Calculated properties

(100) FeCoNi surface (space group I4mm), d$_{slab}$ = 3.7 Å; PET-OMat-S (machine-learned potential); surface energy γ 2.42 J m-2
AlN, neutral $\mathrm{N_{Al}}$ defect in a sheet, 32-site supercell; GGA-PBE (remark: doubtful); net spin magnetisation per cell 0.500 μ_B; largest atomic spin magnetic moment 0.175 μ_B
(100) Mg$_{5}$ZnO$_{6}$ surface (space group C2/m), d$_{slab}$ = 13.6 Å; PW91; calculated minimum direct energy gap 1.778 eV
MoSSe (space group P6$_{3}$mc), nanosheet, 3L; HSE06@PBE; calculated minimum direct energy gap 1.054 eV
VSi$_{2}$, (0001)-cut slab, slab thickness of about 10 Å; r²SCAN; magnetic moment 0.26 μ_B/atom
AlIn$_{2}$Ga$_{3}$N$_{6}$ (space group C2/m); GFN1-xTB (tight binding); V/N 11.9 A^3/atom
(110) RuNiAl$_{2}$ surface (space group P4/mmm), d$_{slab}$ = 8.5 Å; vdW-DF-cx; electron work function 4.73 eV
ordered Hf$_{0.25}$Ti$_{0.75}$O$_{2}$ (space group Pm), neutral $\mathrm{v_{O}}$ defect (site 5 of 8), 24-site supercell; GGA-PBEsol; average nearest-neighbor outward relaxation at the defect site -0.041 Å; maximum change in position of a host atom 0.335 Å
W2S3Te (space group P3m1), Br substituting for S (site 3 of 3), 1 in 12; PBE+D3(BJ); calculated widest gap in the density of states around E$_{F}$ 0.329 eV; calculated energy gap between occupied and unoccupied states 0.000 eV
GeBiSbTe4 (space group R3m), sheet, 2 layers; rVV10 (remark: doubtful); CBM depth below vacuum 4.36 eV
wurtzite SiC; HSE06@PBE; calculated E$_{g}$ 3.20 eV; vs expt.: band gap 3.3 eV (2H, 298 K, indirect, approximate)
Sn4As3P (space group Pm-3m); GGA-PBE; speed of sound (longitudinal, polycrystalline) 4.198 km/s; transverse acoustic velocity v$_{T}$ in polycrystalline form 2.333 km/s; Debye characteristic temperature from elastic data 268.7 K
ScHf2C3 (space group P-3m1), neutral Hf vacancy, 24-atom cell; GGA-PBE; near-Fermi-level density of states (DOS, window half-width ≈ 0.4 eV) 0.462 states/eV per atom
antifluorite K$_{2}$Te, $\mathrm{I_{Te}}$ defect, 1/8 substitution; HSE (remark: doubtful); net spin magnetisation per cell 1 μ_B
umangite (Cu$_{3}$Se$_{2}$); rVV10; near-Fermi-level density of states (DOS, window half-width ≈ 0.2 eV) 0.817 states/eV per atom
(100) BaH$_{2}$ surface (space group Pnma), d$_{slab}$ = 16.6 Å; GGA-PBEsol; CBM depth below vacuum 2.09 eV
In6AsSb5 (space group P-4m2); SCAN; calculated energy gap between occupied and unoccupied states 0.000 eV
(110) TaRuNiAl surface (space group P4mm), d$_{slab}$ = 6.3 Å; GGA-PBEsol; near-Fermi-level density of states (DOS, window half-width ≈ 0.2 eV) 0.816 states/eV per atom
InGa$_{2}$Sb$_{3}$ (space group I$\bar{4}$m2); GGA-PBEsol; lowest zone-center optical phonon frequency (negative if imaginary) 41.11 cm^-1
(001) pyrite FeSe$_{2}$ surface, d$_{slab}$ = 5.7 Å; GGA-PBE (remark: doubtful); ionisation energy 4.45 eV
(010) monoclinic Cu$_{2}$GeS$_{3}$ surface (space group Cc), d$_{slab}$ = 16.7 Å; PW91; calculated E$_{g}$ 0.54 eV; vs expt.: bulk Cu2GeS3 (Cc): band gap 1.59 eV (exciton photoluminescence)
In3GaSe2S2 (space group P3m1), Sn substituting for In (next to 1 In and 3 S), 1 in 12; r²SCAN+D3(BJ) (remark: doubtful: the moment doesn't fit the electron count, so bands are partly filled on this k-mesh); net spin magnetisation per cell 0.777 μ_B; largest atomic spin magnetic moment 0.113 μ_B
VO2(B) (space group C2/m), (001) surface, 12.3 Å film; r²SCAN+D3(BJ)-ATM; electron work function 5.06 eV; vs expt.: VO2 (P21/c): work function 4.81 eV
TiTaO4 (space group I41md), (110) surface, 4.7 Å film; GGA-PBEsol; magnetic moment 0.17 μ_B/atom